Simulation summary

Within hybrid DFT (HSE06), chalcopyrite ZnSiAs2 (I-42d) is found to have a calculated lowest direct bandgap of 1.823 eV. Measurements on it find a smallest direct gap of 2.12 eV (300 K, reflectance spectra). Within hybrid DFT (HSE06), monoclinic Pb5SrTe6 (C2/m) (at the lattice parameters of SrCa5Te6) (remark: without LO-TO splitting) is found to have a highest Γ-point phonon frequency of 137 cm⁻¹. Within PET-OMAD-S+D3(BJ) (machine-learned potential), cubic GaMgRhTi (F-43m) is found to have an atomic volume of 14.2 Å³/atom. B3 CaO was studied in DFT (LDA), where its relative permittivity ε_r (electronic contribution, averaged over directions) equals 3.364, its long-wavelength refractive index n_∞ averaged over polarisation directions equals 1.834 and its birefringence Δn (n_e − n_o) equals 0.000. In experiments on CaO (Fm-3m), the electronic permittivity is 3.27. In experiments on CaO (lime, rock-salt, Fm-3m), the refractive index is 1.833 (at 656 nm). Within MS2, Cu2MgSiSeSTe2 (Cm) (remark: doubtful) is found to have a hole conductivity effective mass (directional harmonic mean) of 0.499 mₑ. rhombohedral BrCs2F (R-3m) was studied in G0W0+BSE, where its binding energy of the first direct exciton equals 1.053 eV, its lowest bright exciton energy equals 6.082 eV and its refractive index at 589 nm including excitonic effects equals 1.625. orthorhombic Nb2Pd (Fmmm) (under biaxial strain of +1% in the (100) plane) was studied in DFT (r2SCAN), where its atomic volume equals 16.9 Å³/atom. Within PET-OMAD-S (machine-learned potential), hexagonal Al7BZr4 (P-6m2) is found to have a shear modulus (VRH average) of 57.50 GPa, a Young's modulus E in the Hill approximation of 146.2 GPa, a max. Γ phonon freq. (computed cell) of 470.3 cm⁻¹, a Poisson's ratio from the Hill-averaged bulk and shear moduli of 0.271, a longitudinal sound velocity v_l (polycrystalline) of 6.286 km s⁻¹ and a polycrystalline transverse sound velocity of 3.524 km s⁻¹. In2P2S2Te5Se (P1) (+0.5% uniaxial strain along [010]) was studied in DFT (r2SCAN) (remark: doubtful), where its static dielectric constant ε_0 equals 12.6. Within GLLB-SC, orthorhombic FH7MgSrZn2 (Amm2) is found to have a calculated band-gap energy of 1.92 eV. Within DFT (r2SCAN), tetragonal CuNiSn4 (P4/mmm) (+2.4% shear, axes [110] and [001]) is found to have an electronic density of states near the Fermi level (within about 0.2 eV) of 0.349 states/eV per atom, a strain energy of 0.922 meV per atom and a shear stress τ of 0.582 GPa. Within r²SCAN+SOC, orthorhombic Bi2GaIn4P3 (Imm2) is found to have a calculated band-gap energy of 0.00 eV. trigonal BaInP (P3m1) was studied in PET-OMat-S (machine-learned potential), where its shear modulus (VRH average) equals 18.41 GPa, its Young's modulus E in the Hill approximation equals 46.33 GPa, its elastic modulus C11 equals 59.63 GPa, its elastic modulus C12 equals 18.53 GPa, its elastic modulus C13 equals 22.74 GPa and its elastic modulus C33 equals 42.36 GPa. cubic K2NbO6Ti (Fm-3m) was studied in SCAN, where its E_f equals -2.63 eV/atom. rhombohedral Cl6Rb2Zr (R-3) (+3.6% (11-20) biaxial strain, out-of-plane dimension fixed) was studied in PET-MAD-S 1.6+D3(BJ) (machine-learned potential) (remark: without LO-TO splitting), where its highest Γ-point phonon frequency equals 322 cm⁻¹. Within optB88-vdW, Ti3SiN2 (P63/mmc) is found to have an electronic density of states near the Fermi level (within about 0.4 eV) of 0.409 states/eV per atom. Within r²SCAN+rVV10, orthorhombic Mo2Te8TiW (Pmm2) (at 2 GPa) is found to have an atomic volume of 24.7 Å³/atom. Within DFT (r2SCAN), monoclinic Al2GaV3Zn6 (C2/m) (at 2 GPa) is found to have a lowest q = 0 optical phonon frequency ν_opt (minus sign if imaginary) of 125.1 cm⁻¹. Within PET-OMat-S (machine-learned potential), tetragonal Cl4CuNa3 (I-42m) is found to have a lowest q = 0 optical phonon frequency ν_opt (minus sign if imaginary) of 47.06 cm⁻¹. Within MACE-MPA-0 (machine-learned potential), hexagonal Al2CuNi (P-6m2) is found to have a shear modulus (VRH average) of 58.26 GPa, a Young's modulus E in the Hill approximation of 150.4 GPa, an elastic modulus C11 of 167.5 GPa, an elastic modulus C12 of 80.45 GPa, an elastic modulus C13 of 86.91 GPa and an elastic modulus C33 of 259.2 GPa. Within DFT (PBEsol), monoclinic O6SSb2 (C2/c) (under biaxial strain of -0.75% in the (010) plane) (remark: without LO-TO splitting) is found to have a highest Γ-point phonon frequency of 1122 cm⁻¹. orthorhombic Hf4N (Cmmm) (at the lattice parameters of Ti4N) was studied in DFT (PBEsol), where its electronic density of states near the Fermi level (within about 0.2 eV) equals 0.560 states/eV per atom. Within hybrid DFT (HSE06), trigonal Al3InN6Sc2 (P-3m1) is found to have an elastic modulus C33 of 534.4 GPa, an elastic modulus C44 of 143.2 GPa, a Poisson's ratio from the Hill-averaged bulk and shear moduli of 0.229, a longitudinal sound velocity v_l (polycrystalline) of 9.344 km s⁻¹, a polycrystalline transverse sound velocity of 5.543 km s⁻¹ and a Debye temperature derived from elastic moduli of 849.1 K. rhombohedral ordered Ge0.125Si0.875 (R3m) was studied in hybrid DFT (HSE06), where its calculated band-gap energy equals 1.11 eV. Within DFT (PBEsol), rhombohedral LaS2Tl (R3m) is found to have an E_f of -1.48 eV/atom. Within SevenNet-0 (machine-learned potential), trigonal GeIKO6 (P312) is found to have an E_f of -1.13 eV/atom. monoclinic AuCuNa2Se2 (C2/m) was studied in DFT (r2SCAN), where its E_f equals -0.67 eV/atom. Within r²SCAN+SOC, cubic MnRh (Pm-3m) is found to have a magnetic moment per atom of 2.08 μ_B/atom. TiZrCu2 (P4mm) was studied in DFT (PBEsol) (remark: without LO-TO splitting), where its highest Γ-point phonon frequency equals 272 cm⁻¹. Within rev-vdW-DF2, orthorhombic Ag3Al2Au3GaY3 (Imm2) is found to have an electronic density of states near the Fermi level (within about 0.4 eV) of 0.380 states/eV per atom. NTi (+2% (111) biaxial strain, out-of-plane dimension fixed) was studied in GFN1-xTB (tight binding), where its lowest q = 0 optical phonon frequency ν_opt (minus sign if imaginary) equals 251.5 cm⁻¹. Within HLE17, cubic AlCoMn2 (F-43m) (+0.5% uniaxial strain parallel to [001]) is found to have a highest spin magnetic moment among all atomic sites of 3.759 Bohr magnetons.